Within PET-OMat-S+D3(BJ) (machine-learned potential), neutral S(Se) in WSSe (R3m, #160) (36-atom cell, from the pure elements) is found to have a ΔEf of -0.6 eV.

ordered Mg0.6Zn0.4O(100) (C2/m, #12) (17.3 Å film) was studied in PBEsol, where its vacuum work function equals 5.2 eV.

Neutral Sn(Te) (site 2 of 2) in Sn2S2TeSe (P3m1, #156) (36-atom cell) was studied in PBE+D3(BJ), where its mean radial displacement of the defect's first coordination shell (positive outward) equals 0.044 angstrom and its maximum host-atom displacement equals 0.318 angstrom.

Within PBE0+D3(BJ), In3AsSb2(010) (Imm2, #44) (13.8 Å film) is found to have an IP of 5.3 eV.

CdCl2 (C2/m, #12) was studied in PBE+D3(BJ), where its a-axis lattice constant equals 6.682 angstrom, its b equals 3.857 angstrom and its length of lattice vector c equals 6.234 angstrom.

Within HSE03, Bi(Sn) in a sheet of SnSe2 (14.3% Bi) is found to have an IP of 6.3 eV.

GeAsSe (Pnna, #52) was studied in PBE+D3(BJ), where its average electron effective mass equals 0.43 mₑ.

PtNiSi2(010) (Pmc2_1, #26) (17.4 Å film) was studied in PBE, where its vacuum work function equals 4.7 eV.

Ni(Fe) in MnFe2Co (P2/m, #10) (12.5% Ni) was studied in PBE, where its a-axis lattice constant equals 2.467 angstrom, its b equals 4.014 angstrom, its length of lattice vector c equals 4.704 angstrom, its average bond length at the dopant site (8 nearest neighbors) equals 2.474 angstrom and its ΔV_atom/V_atom equals 0.683 %.

Within PBEsol, CuAl2 (Cmmm, #65) is found to have a mean density of states in a window of roughly ±0.2 eV centred on EF of 0.345 states/eV per atom.

In2Ga2P3As (Amm2, #38) was studied in PBEsol, where its average electron effective mass equals 0.06 mₑ.

Within PBE, MnCo2Pd(110) (P4mm, #99) (3.9 Å film) is found to have a ⟨dNN⟩ of 2.406 angstrom, a z_max − z_min of the slab's atomic positions of 2.062 angstrom and a shortest nearest-neighbor distance of 2.253 angstrom.

Within r2SCAN, stannite Cu2CdSnSe4 (I-42m, #121) is found to have a theoretical largest gap near EF of 0.571 eV and a theoretical energy of the lowest unoccupied state relative to the highest occupied state of 0.000 eV. Experimentally, it has a band gap of 0.98 eV.

Cd2ZnS2Se(100) (I-4m2, #119) (6.1 Å film) was studied in PBE0@PBE, where its theoretical Eg^dir equals 3.229 eV.

Within r2SCAN+rVV10, Bi(Sn) (site 2 of 2) in TiSn3Se8 (P-3m1, #164) (1 in 9) (remark: doubtful: it includes the strain energy of another functional's geometry) is found to have a ΔE_sub of 1.1 eV.

Within LDA, zinc-blende CdSe is found to have an a-axis lattice constant of 6.024 angstrom, a calculated density of 5.814 g/cm³, a ⟨dNN⟩ of 2.609 angstrom and an average distance d_avg from Se to the 4 nearest atoms of 2.609 angstrom. When it is measured, a = 6.077 Å (zinc blende) and the density is 5.674 g/cm³ (sphalerite).

Within r2SCAN, a neutral Pd vacancy (site 1 of 2) in PdSeS (P21/c) (24-atom cell, from the pure elements) (remark: doubtful: it includes the strain energy of another functional's geometry) is found to have a ΔEf of 1.8 eV.

A nanosheet of TaNbSe2S2I4 was studied in PBEsol, where its ⟨dNN⟩ equals 2.533 angstrom, its geometric thickness (center to center of the outermost atoms) equals 4.366 angstrom, its a-axis lattice constant equals 7.051 angstrom, its b equals 11.76 angstrom, its average distance d_avg from Nb to the 9 nearest atoms equals 2.756 angstrom and its average distance d_avg from Ta to the 9 nearest atoms equals 2.749 angstrom.

Neutral Ga(Al) in ordered Ga1.5Al0.5O3 (R3, #146) (40-atom cell, from the pure elements) was studied in PBE+D3(BJ) (remark: doubtful: it includes the strain energy of another functional's geometry), where its ΔEf equals 3.0 eV.

ordered Ba0.5Ca0.5F2(11-20) (R-3m, #166) (4.1 Å film) was studied in PBE0@PBE, where its conduction band minimum below the vacuum level equals 0.6 eV.

Neutral Va(Al) (next to 2 As and 2 Sb) in Al5PSbAs3 (P1, #1) (30-atom cell) was studied in PBEsol, where its theoretical energy of the lowest unoccupied state relative to the highest occupied state equals 0.000 eV.

A neutral As vacancy (site 2 of 5) in Ga4AlAs5 (Cm) (30-atom cell, from the pure elements) was studied in PBE, where its ΔEf equals 3.4 eV.

The (100) surface of BaIn2SiGe (I4mm) (4.6 Å film) was studied in PBEsol, where its vacuum work function equals 3.6 eV.

Within HSE06@PBE, Sb(Te) (next to 2 Y) in Ba2YInTe5 (P2_1, #4) (1 in 20) is found to have a theoretical largest gap near EF of 0.654 eV, a theoretical energy of the lowest unoccupied state relative to the highest occupied state of 0.654 eV, a net spin magnetisation per cell of 1 μB and a maximum local spin moment of 0.205 μB. Experimentally, undoped Ba2YInTe5 (Cmc21) has a band gap of 1.36 eV (powder, diffuse reflectance).

Within PBEsol, ordered W0.5Mo0.5B2(11-20) (R3m, #160) (7.5 Å film) is found to have an E_surf of 3.4 J m-2.

Within PBE, a film with its surfaces parallel to the (10-10) planes of Ru (about 12 Å thick, with Ir for the outermost Ru) is found to have a vacuum work function of 5.3 eV.

CoCuSn2(11-20) (P-3m1, #164) (6.0 Å film) was studied in r2SCAN, where its theoretical band gap equals 0.0 eV.

Within PBEsol, ZnGaAl(0001) (R-3m, #166) (13.8 Å film) is found to have a ⟨dNN⟩ of 2.552 angstrom, a z_max − z_min of the slab's atomic positions of 11.67 angstrom and a shortest nearest-neighbor distance of 2.501 angstrom.

Within r2SCAN+D3(BJ), Hf4TaS6Te4 (P-3m1, #164) is found to have an a-axis lattice constant of 3.702 angstrom and a length of lattice vector c of 31.44 angstrom.

The (11-20) surface of rhombohedral LaOF (R-3m) (4.0 Å film) was studied in PBEsol, where its conduction band minimum below the vacuum level equals 1.3 eV.

In3GaPAs2Sb (Pm, #6) was studied in MACE-MPA-0 (machine-learned potential), where its longitudinal sound speed in the polycrystalline material equals 4.009 km/s, its transverse acoustic velocity vT in polycrystalline form equals 2.089 km/s and its elastic Debye temperature θD equals 226.8 K.

Within PBE, Na2ZnGeO4(010) (C2/m, #12) (6.1 Å film) is found to have a ⟨dNN⟩ of 1.971 angstrom, a z_max − z_min of the slab's atomic positions of 5.516 angstrom and a shortest nearest-neighbor distance of 1.784 angstrom.